Computed values

Within HSE06, tetragonal Cu3 Rh2 (I4/mmm) (remark: doubtful) is found to have a magnetic moment of 0.46 μB per atom.
Within HSE06, hexagonal Ni1 Rh5 (P6̄m2) (remark: doubtful) is found to have a magnetic moment of 1.19 μB per atom.
Within optB86b-vdW, hexagonal Mo1 Te4 V1 (P6̄m2) is found to have a magnetic moment of 0.15 μB per atom.
trigonal Ba1 Bi2 Mn2 (P3̄m1) was studied in LDA (remark: not the ground state), where its magnetic moment equals 1.83 μB per atom.
Within PBEsol+U, tetragonal Cd3 Mn2 Se1 Te4 (I4̄m2) (lattice fixed to that of Cd₃Zn₂SeTe₄) is found to have a magnetic moment of 1.00 μB per atom.
Within PBEsol+SOC, cubic Co1 Ga1 Re2 (F4̄3m) (lattice fixed to that of Mn₂CoGa) is found to have a magnetic moment of 0.40 μB per atom.
tetragonal Fe2 Ni1 Re1 (P4/mmm) (P = 2.5 GPa) was studied in LDA (VWN), where its magnetic moment equals 0.42 μB per atom.
Within r²SCAN, M'-GdTaO₄ (sheared by +4.5% between the [010] and [100] axes) is found to have a magnetic moment of 1.17 μB per atom. Experiment gives unstrained GdTaO4 (C2/c) a saturation moment per atom of 1.147 μB (powder, saturating magnetisation at 2 K and 9 T).
Within HSE06+D3(BJ), 1T-VS₂ (+2.4% [112̄0] uniaxial strain) is found to have a magnetic moment of 0.33 μB per atom.
Within rSCAN, cubic In1 Mn4 Nb1 (F4̄3m) is found to have a magnetic moment of 2.26 μB per atom.
cubic Gd3 O1 Sc1 (Pm3̄m) was studied in TM (remark: not the ground state), where its magnetic moment equals 4.42 μB per atom.
hexagonal Cr1 Se1 (P6₃/mmc) was studied in PBEsol (remark: not the ground state), where its magnetic moment equals 1.65 μB per atom.
Within r²SCAN+SOC, hexagonal Mn1 Si2 (P6₂22) is found to have a magnetic moment of 0.33 μB per atom.
Within PBEsol, tetragonal Dy1 Ir1 Si3 (I4mm) (+2% [100] uniaxial strain) is found to have a magnetic moment of 0.92 μB per atom.
cubic Ag1 Co1 P1 (F4̄3m) (lattice fixed to that of RhCoP) was studied in WC, where its magnetic moment equals 0.00 μB per atom.
rhombohedral Cd1 Co3 O4 (R3m) was studied in LDA (remark: not the ground state), where its magnetic moment equals 1.10 μB per atom.
Within HSE06, monoclinic Au8 Cu3 Mn1 (C2/m) is found to have a magnetic moment of 0.40 μB per atom.
MnSe2 (P63/mmc) was studied in BEEF-vdW (remark: not the ground state), where its magnetic moment equals 1.00 μB per atom. Measurements on MnSe2 (P-3m1) find a saturation moment per atom of 1.3 μB (monolayer, film, approximate, MBE-grown on GaSe-seeded GaAs).
Within LDA, V2Se5 (C2/c) is found to have a magnetic moment of 0.15 μB per atom.
Within HISS, Nd3SrN (Pm-3m) (remark: doubtful: the cells may be in different spin or electronic states, so their differences needn't come from the stated change) is found to have a magnetic moment of 2.26 μB per atom.
monoclinic Cr1 Mo2 Na3 O6 (C2/m) was studied in r²SCAN (remark: not the ground state), where its magnetic moment equals 0.25 μB per atom.
Within rMS-RPBEl, Mn3Cu (Pm-3m) (remark: doubtful: the run may have ended in a false, metastable or unconverged electronic or spin state) is found to have a magnetic moment of 0.55 μB per atom.
Within r²SCAN, orthorhombic Mn1 W3 (Cmmm) is found to have a magnetic moment of 0.57 μB per atom.
trigonal Cu1 F6 Li1 Sr1 (P312) (+1.5% [11̄00] uniaxial strain) was studied in WC, where its magnetic moment equals 0.22 μB per atom.
VWSe3Te (P3m1) (on the lattice of NbWSe3Te) was studied in r²SCAN+D3(BJ), where its magnetic moment equals 0.17 μB per atom.
rhombohedral Fe1 Li1 O6 Sn1 Zr1 (R3) was studied in WC (remark: not the ground state), where its magnetic moment equals 0.50 μB per atom.
Within PBEsol, Co3Cd2B2 (Cmmm) is found to have a magnetic moment of 0.19 μB per atom.
cubic LaFeO3 (Pm-3m) was studied in MS-PBEl, where its magnetic moment equals 0.71 μB per atom. As measured, LaFeO3 (orthorhombic perovskite, Pnma) has a saturation moment per atom of 0.0088 μB (single crystal, in a saturating field, weak ferromagnetic moment of canted antiferromagnet, bulk).
Within TASK, Co4N (Pm-3m) (+3% biaxial strain in the (111) plane) is found to have a magnetic moment of 1.42 μB per atom.
cubic Co1 Mn1 (Pm3̄m) was studied in r²SCAN+SOC, where its magnetic moment equals 2.03 μB per atom.
Within mBEEF, LaFe2Al (R-3m) is found to have a magnetic moment of 0.88 μB per atom.
Within HSE06, theta-MnN (-3% [110] uniaxial strain) is found to have a magnetic moment of 0.00 μB per atom.